Calculated properties

## BaPtZnGa2 (I-4m2)
DFT-LDA results
near-Fermi-level density of states (DOS, window half-width ≈ 0.2 eV): 0.633 states/eV per atom

## AgYZn₄ (P6/mmm)
DFT (PBEsol) results
ρ0λ within the basal plane: 11.34 10⁻¹⁶ Ω m²
ρ0λ along c: 12.72 10⁻¹⁶ Ω m²
Hill-averaged Poisson ratio: 0.310
speed of sound (longitudinal, polycrystalline): 4.347 km s⁻¹
transverse wave speed cT in a polycrystalline solid: 2.282 km s⁻¹
θD^el: 295.4 K

## ordered NiGa₀.₅Al₀.₅ (P6₃/mmc)
DFT (PBEsol) results
formation energy per atom: -0.5 eV/atom

## In₂GeF₄ (I4/mmm)
MS0 results
electron effective mass: 0.29 m₀

## ordered In₀.₂Ga₀.₈Sb (I4̄m2)
DFT (r2SCAN) results
remark: without LO-TO splitting
highest phonon wavenumber at q = 0 (without LO–TO splitting): 223 cm-1

## MgPbCdSnTe₄ (P2/m)
DFT (PBEsol) results
lowest zone-center optical phonon frequency (negative if imaginary): 28.08 cm-1

## Lu3BiO3 (C2/m)
DFT (PBEsol) results
formation energy per atom: -2.8 eV/atom

## TaNO (C2/m), -2.4% biaxial strain in the (100) plane
optB86b-vdW results
theoretical E_gap: 2.3 eV
expt.: unstrained TaNO (C2/m): band gap 2.03 eV (powder, optical)

## LiAg₃I₄ (I4̄2m), +1% (001) biaxial strain
hybrid DFT (HSE06) results
theoretical E_gap: 3.1 eV

## Sn4CO (P2/m)
WC results
atomic volume: 20 Å³/atom

## Na₂YBiTe₄ (P2/m)
B3PW91 results
theoretical E_gap: 2.3 eV

## ordered In₀.₅Ga₀.₅As₀.₇₅Sb₀.₂₅ (P3m1), under 0.5 GPa pressure
optB88-vdW results
atomic volume: 28 Å³/atom